Simulation summary

[PBEsol] GaAl3Sb2As2 (P-4m2): calculated density = 4.374 g/cc, mean NN distance = 2.541 Å, unit cell dimension a = 4.192 Å, c-axis length = 11.75 Å, Sb-site bond length averaged over the 4 nearest neighbours = 2.625 Å
[PBEsol] rock-salt CaO, +3% uniaxial strain along [001], other dimensions held: mean NN distance = 2.384 Å, shortest Ca–X distance (X in the first shell) = 2.384 Å, longest Ca bond length in the first coordination shell = 2.456 Å
[PBEsol] cubic AlB3N4 (P-43m): volume per atom = 7.0 Å3/atom
[PBE] Cd3MgS4 (P-4m2): hole effective mass (harmonic mean over directions) = 0.403 m₀
[LAK] GaSb-I: volume per atom = 30.6 Å3/atom
[PBEsol] CsCl-type AlRh, on the lattice of RhGa (remark: without LO-TO splitting): highest Γ-point phonon frequency = 275 cm⁻¹
[PBE] NiAs-type ScTe, +1.2% uniaxial strain along [0001]: volume per atom = 25.8 Å3/atom
[GFN1-xTB (tight binding)] wurtzite BP (P63mc), +2% biaxial strain in the (0001) plane: lowest Γ-point phonon frequency excluding acoustic modes (imaginary reported as negative) = 190.6 cm⁻¹
[PBEsol] hexagonal ReB2 (P63/mmc), +1% uniaxial strain along [0001]: phonon-limited in-plane resistivity ρab at 300 K = 12.52 micro-ohm cm, c-axis electron-phonon resistivity at 300 K = 2.956 micro-ohm cm, electron-phonon coupling constant λ = 0.226, electron MFP at 300 K = 17.32 nm
[PBEsol] tetragonal CuRuTi2 (P4/mmm), on the lattice of RuCuAl2: D(E) averaged from about 0.2 eV below to about 0.2 eV above EF = 0.882 states/eV per atom, average vF = 2.793 10⁵ m/s
[PBEsol] tetragonal TlInSe2 (I4/mcm): volume per atom = 27.2 Å3/atom [measured: volume 27.77 Å³/atom (diffraction)]
[PBE] 3C-CSi (F-43m), +1% uniaxial strain along [001]: volume per atom = 10.6 Å3/atom [measured: unstrained CSi (F-43m): volume 10.35 Å³/atom (diffraction)]